Sr11Ge4N6 (P4/nbm): theory against experiment

### Volume
| source | value | notes |
|---|---|---|
| r2SCAN | 23.64 Å³/atom | calculated |
| expt. | 23.56 Å³/atom | 173 K, diffraction |